Calculated properties

compound & symmetry & case & functional & remark & result & measured \\
\hline
trigonal WTa2N3 & #143 & (0001) in-plane biaxial strain of -4.5% & PET-OMAD-S (machine-learned potential) & - & energy relative to the unstrained cell 98.48 meV/atom; mean in-plane stress, positive in tension -33.97 GPa & - \\
trigonal Hf3Br2Cl4 & #156 & - & r²SCAN+D3(BJ) & - & hole mass (harmonic mean over directions) 0.568 m_e & - \\
β-oxygen (O) & - & at p = 0.5 GPa & TPSS & - & magnetic moment 1.0 μB per atom & - \\
Au3Sn & Pmmn & - & HISS & - & density of states within about 0.2 eV of the Fermi level 0.242 states/eV per atom & - \\
tetragonal Re5Mo3 & #123 & - & hybrid DFT (HSE06) & doubtful: it includes the strain energy of another functional's geometry & formation energy 0.1 eV per atom & - \\
tetragonal NiCaO2 & #123 & - & PET-OMat-S (machine-learned potential) & - & volume 12 Å³ per atom & - \\
rhombohedral SnMgF6 & #148 & - & hybrid DFT (HSE06) & - & calculated smallest direct gap 7.621 eV; shear modulus (Hill average) 27.75 GPa; Young's modulus (Hill average) 53.63 GPa; elastic constant C11 49.18 GPa; elastic constant C12 -22.31 GPa; elastic constant C13 13.07 GPa & - \\
Heusler TiCo2Al & Fm-3m & - & PET-OMat-S (machine-learned potential) & - & formation energy -0.6 eV per atom & formation enthalpy = -220 kJ/mol (powder, 298 K, high-temperature direct synthesis calorimetry) \\
ZrTi3Co2Ni2Ge4 & Pm & at 4.5 GPa & hybrid DFT (HSE06) & - & calculated band gap 0.0 eV & - \\
trigonal Bi2S3 & #159 & - & DFT (r2SCAN) & - & electron effective mass 0.25 electron masses & Bi2S3 (Pnma): electron mass = 0.76 m_e (polycrystal, 3.4e+19 carriers per cm³, 295 K) \\
SrNi2Ga2 & I4/mmm & - & DFT (r2SCAN) & - & volume 18 Å³ per atom & - \\
Sc2Al3SiGe & P-1 & P-1 order with 0% unlike pairs & hybrid DFT (HSE06) & - & density of states within about 0.4 eV of the Fermi level 0.249 states/eV per atom & - \\
rhombohedral Hg3Be2SSe4 & #160 & - & hybrid DFT (HSE06) & - & calculated band gap 0.7 eV & - \\
monoclinic C6N6O3 & #4 & at p = 6 GPa & r²SCAN+D3(BJ) & - & longest distance from N to its first shell of neighbours 1.376 Å; change in volume -20.16 % & - \\
hexagonal AlGaRh2Hf2 & #187 & constrained to the Ti2Rh2GaAl lattice & DFT-PBEsol & - & calculated band gap 0.0 eV & - \\
Ta2WMoN4 & P3m1 & at 2 GPa & r²SCAN-L & - & calculated band gap 0.0 eV & - \\